CaF2-type cobalt disilicide, -2% (001) biaxial strain | GFN1-xTB (tight binding) (remark: without LO-TO splitting) | top zone-centre optical mode: 353 cm^-1
InBP2 [P-4m2] | DFT-PBE (remark: without LO-TO splitting) | top zone-centre optical mode: 630 cm^-1
rhombohedral lanthanum aluminate [R-3c] | DFT (LDA) (remark: without LO-TO splitting) | top zone-centre optical mode: 778 cm^-1
Th2Au [I4/mcm] | DFT-r2SCAN (remark: without LO-TO splitting) | top zone-centre optical mode: 117 cm^-1
InGaSe2 [R3m], on the lattice of InGaS2 | PBE+D3(BJ) (remark: without LO-TO splitting) | top zone-centre optical mode: 287 cm^-1
GaIn3As4 [P-43m], at the lattice parameters of In3GaSb4 | DFT (LDA) (remark: doubtful; without LO-TO splitting) | top zone-centre optical mode: 159 cm^-1
Ni2PtTiSi4 [Pm] | PET-OMat-S (machine-learned potential) (remark: doubtful: it relaxed to a cell whose proportions differ from the given one's by over 8%; without LO-TO splitting) | top zone-centre optical mode: 396 cm^-1
Li4PH [I41/a] | PBE+D3 (remark: without LO-TO splitting) | top zone-centre optical mode: 1005 cm^-1
LiSbSe2, sheet, +2% biaxial strain in its plane | MACE-MPA-0+D3(BJ) (machine-learned potential) (remark: without LO-TO splitting) | top zone-centre optical mode: 255 cm^-1
SnGe2S3 [P4/mmm] | MACE-MPA-0 (machine-learned potential) (remark: without LO-TO splitting) | top zone-centre optical mode: 228 cm^-1
MgF2 [Imma], started as C2/m | DFT-PBE (remark: without LO-TO splitting) | top zone-centre optical mode: 625 cm^-1; vs expt.: MgF2 (P42/mnm): highest zone-centre phonon = 515 cm⁻¹ (polarized Raman scattering at room temperature)
Pd5AlI2, sheet, +1.5% uniaxial strain in its plane, at right angles to a shortest lattice vector, other dimensions held | MACE-MPA-0 (machine-learned potential) (remark: without LO-TO splitting) | top zone-centre optical mode: 245 cm^-1
SiO2 [P6222], +1% biaxial strain in the (0001) plane | DFT-PBEsol (remark: without LO-TO splitting) | top zone-centre optical mode: 1169 cm^-1; vs expt.: unstrained SiO2 (P42/mnm): highest zone-centre phonon = 966.2 cm⁻¹ (Raman)
cassiterite (tin dioxide) | PET-OMat-S (machine-learned potential) (remark: without LO-TO splitting) | top zone-centre optical mode: 705 cm^-1; vs expt.: highest zone-centre phonon = 776 cm⁻¹ (rutile, B2g Raman)
ZnCdO2 [P-4m2], +3% shear deformation between [110] and [001] | WC (remark: without LO-TO splitting) | top zone-centre optical mode: 508 cm^-1
GaAl2Sc3N6 [C2/m] | DFT-PBEsol (remark: without LO-TO splitting) | top zone-centre optical mode: 669 cm^-1
tantalum pentoxide [Pbam] | DFT-PBEsol (remark: without LO-TO splitting) | top zone-centre optical mode: 1011 cm^-1
cubic Na3SbSe4 [I-43m], +2% biaxial strain in the (001) plane | DFT-PBEsol (remark: without LO-TO splitting) | top zone-centre optical mode: 245 cm^-1
antiperovskite AlTi3N, +2% [110] uniaxial strain | SevenNet-l3i5 (machine-learned potential) (remark: without LO-TO splitting) | top zone-centre optical mode: 512 cm^-1
In3GaSe3S, sheet, +0.75% biaxial strain in its plane | DFT-r2SCAN (remark: without LO-TO splitting) | top zone-centre optical mode: 294 cm^-1
Hg3Sb [Pmmm] | PET-OMat-S (machine-learned potential) (remark: without LO-TO splitting) | top zone-centre optical mode: 97 cm^-1
layered hexagonal aluminum nitride, -1.5% (10-10) biaxial strain | DFT-r2SCAN (remark: without LO-TO splitting) | top zone-centre optical mode: 724 cm^-1; vs expt.: AlN (F-43m): highest zone-centre phonon = 646 cm⁻¹ (film, infrared spectroscopic ellipsometry)
platinum ditelluride, atomically thin sheet | DFT-r2SCAN (remark: without LO-TO splitting) | top zone-centre optical mode: 182 cm^-1
In4P3Sb [P3m1] | DFT-PBE (remark: without LO-TO splitting) | top zone-centre optical mode: 304 cm^-1